[r2SCAN+D3(BJ)] Bi2S3 (bismuth trisulfide) (R-3m), 2D sheet, 3 layers: ionization energy = 6.32 eV
[revTPSS] ordered Cd0.5Hg0.5Se0.5Te0.5 (R3m), (11-20)-oriented surface, 8.9 Å film: ionization energy = 5.27 eV
[r²SCAN] ordered SnS0.5Se0.5, 2D sheet: ionization energy = 4.43 eV
[optB88-vdW] SnPt2S6 (P-31m), 2D sheet, 2 layers: ionization energy = 6.41 eV
[PBE] ordered Sn0.25Si0.75 (P3m1), (11-20)-oriented surface, 6.0 Å film, hydrogen-capped: ionization energy = 5.17 eV
[PBE+D3] Sb2Te3 (antimony tritelluride) (R-3m), 2D sheet, 2 layers: ionization energy = 4.63 eV
[revTPSS] β-Ge3N4 (P63/m), (0001) surface, 7.8 Å film: ionization energy = 5.99 eV
[PBEsol] GeSiCSn (R3m), (11-20)-oriented surface, 7.5 Å film: ionization energy = 4.53 eV
[PBEsol] ordered Sc0.5In0.5N (I41/amd), (001)-oriented surface, 4.5 Å film: ionization energy = 3.84 eV
[rev-vdW-DF2] alpha-germanium monosulfide, 2D sheet, 4 layers: ionization energy = 5.08 eV; vs experimental value: GeS (orthorhombic (GeS-type, Pnma)): ionisation energy = 5.7 eV (photoemission)
[PBE+D3(BJ)] In2PAs (R3m), (11-20) surface, 8.5 Å film: ionization energy = 5.00 eV
[revTPSS] BAlP2 (R3m), (11-20) surface, 8.8 Å film: ionization energy = 5.12 eV
[PBE0@PBE] ordered In0.5Ga0.25Al0.25As0.75P0.25 (Cm), (010)-oriented surface, 10.3 Å film: ionization energy = 5.83 eV
[revTPSS] LiAlO2 (P41212), (001) surface, 9.4 Å film: ionization energy = 6.32 eV
[LDA] ordered In0.5Ga0.5Se (R3m), 2D sheet, 2 layers (remark: doubtful): ionization energy = 5.88 eV
[PBE+D3(BJ)] Sn3S2Se4 (R3), 2D sheet, 2 layers (remark: doubtful): ionization energy = 6.22 eV
[PBEsol] 4H-germanium, (0001)-oriented surface, 6.7 Å film, hydrogen-capped: ionization energy = 4.59 eV
[PBE] zinc-blende boron antimonide, (110)-oriented surface, 9.3 Å film: ionization energy = 4.69 eV
[PBE] 3R-MoSSe (R3m), 2D sheet, 1 layer (remark: doubtful): ionization energy = 5.24 eV
[PBE0@PBE] In2AlP2As (P3m1), (11-20)-oriented surface, 6.2 Å film: ionization energy = 6.06 eV
[PBEsol] ZrO2 (Pca21), (100) surface, 5.3 Å film: ionization energy = 7.36 eV
[LDA] BiInS3, Sn substituting for In in a sheet, 1 in 7 (remark: doubtful): ionization energy = 5.46 eV
[HSE06@PBE] WMoS4 (Cm), sheet, 2 layers (remark: doubtful): ionization energy = 5.61 eV
[PBE] Sr2PbO4-type cadmium orthostannate, (010)-oriented surface, 14.9 Å film: ionization energy = 5.84 eV
[r2SCAN+D3(BJ)] zinc-blende gallium antimonide, (110)-oriented surface, 8.8 Å film: ionization energy = 4.79 eV; vs experimental value: ionisation energy = 4.91 eV ((110) face)
[HSE06@PBE] hexagonal gallium(III) phosphide, (10-10)-oriented surface, 9.9 Å film: ionization energy = 5.62 eV; vs experimental value: GaP (F-43m): ionisation energy = 6 eV (approximate)
[HSE06] Al5P3As2 (R3m), (11-20) surface, 4.0 Å film: ionization energy = 6.37 eV
[PBE] ordered Sn0.5Ge0.5O2 (Cmmm), (010)-oriented surface, 6.6 Å film: ionization energy = 7.88 eV
[r²SCAN] ordered InP0.2As0.8 (R3m), (11-20)-oriented surface, 6.4 Å film: ionization energy = 5.19 eV
[LDA] Sb2S3 (antimony(III) sulfide) (C2/m), 2D sheet, 2 layers: ionization energy = 5.93 eV
[LDA] ordered AlAs0.5Sb0.5 (R3m), (11-20)-oriented surface, 10.5 Å film: ionization energy = 5.02 eV
[HSE06] MgPb4SnS6 (P2/m), (110)-oriented surface, 3.6 Å film: ionization energy = 4.12 eV